Computed values

- triclinic Co1 Cu1 O6 Tl1 W1 [P-1]: r2SCAN+U net moment 0.00 μB per atom
- tetragonal B4 Mn1 Yb1 [P4/mmm]: r2SCAN net moment 0.00 μB per atom
- rhombohedral Sb2 Se2 Te1 [R3m]: rev-vdW-DF2 volume 28.8 Å³ per atom [experiment: volume 28.79 Å³/atom (diffraction)]
- NiAs-type iron mononitride [P6_3/mmc]: r2SCAN largest atomic moment 2.89 μB, magnetisation 0.00 T, size of the spin polarisation at Fermi level 0.0 %, lead of parallel spins over the best other order -18 meV per magnetic atom
- cubic Cl6 Pd1 Tl2 [Fm-3m]: PBE energy of formation -0.77 eV per atom
- hexagonal B2 Ca1 Ni8 Np1 [P6/mmm]: r2SCAN net moment 0.02 μB per atom
- monoclinic Ag1 In5 Po8 [C2], no spin: r2SCAN+rVV10 density 7.45 g/cm³, cohesive energy 2.81 eV/atom, states at Fermi level 0.006 per eV per atom
- cubic B1 Eu1 Ir2 [Fd-3m]: r2SCAN volume 16.8 Å³ per atom